compound	space group	experiment	functional	atomic volume [Å^3/atom]
CuScGeTe3	Cmcm	-	r2SCAN+rVV10	26.1
BaIr2GeAs	I4mm	-	r2SCAN	21.7
As3 La4 P1	Cmmm	-	r2SCAN+rVV10	29.0
Mg2 Te3	C2/c	-	r2SCAN+rVV10	28.9
Li3 Pa1 S6 U2	C2/m	-	r2SCAN	20.7
C<sub>16</sub>H<sub>8</sub>Cl<sub>2</sub>N<sub>6</sub>NiO<sub>4</sub>	P-1	volume 10.66 Å³/atom (298 K, diffraction)	r2SCAN+rVV10	10.1
Ir1 N1 V3	Cmcm	-	r2SCAN	11.9
Ir9 Sc2 Y1	R-3m	-	r2SCAN	16.9
Ni3VTe4	P-43m	-	r2SCAN	23.3
Cu1 In1 O6 Te1	P4<sub>2</sub>nm	-	r2SCAN	11.3
B1 Cr2 Pt6	Fm-3m	-	r2SCAN	14.5
Ag4In	I4/m	-	r2SCAN	18.1
Ag2 Pu1 Te4 Tl2	C2/m	-	r2SCAN+rVV10	30.6
ferrite (Fe)	-	volume 11.77 Å³/atom (300 K, diffraction)	r2SCAN	11.8
Ag2 Cs1 O6 Se2	P-1	-	r2SCAN	19.1
C18H14Cl2N2O2	P-1	-	r2SCAN+rVV10	10.2